First-principles data

| Compound | Symmetry | Theory | Result | experiment |
|---|---|---|---|---|
| Zn$_{2}$MgS$_{3}$ | Fdd2 | HSE06 hybrid DFT | calculated least direct gap 3.71 eV | - |
| ZnPt$_{5}$Mn$_{2}$ | Pbam | r2SCAN meta-GGA | largest atomic moment 4.05 μB; magnetisation 0.88 T; size of the spin polarisation at Fermi level 19 %; lead of parallel spins over the best other order 15 meV per magnetic atom | - |
| C14 Fe$_{2}$Sc | - | r2SCAN meta-GGA | volume 15 Å³ per atom | Fe2Sc (Fd-3m): volume 14.53 Å³/atom (diffraction) |
| Fe2Pt3Al | P4/mmm | r2SCAN meta-GGA | density 14.28 g/cm³; energy above competing phases 14 meV/atom; cohesive energy 5.58 eV/atom; states at Fermi level 0.41 per eV per atom | - |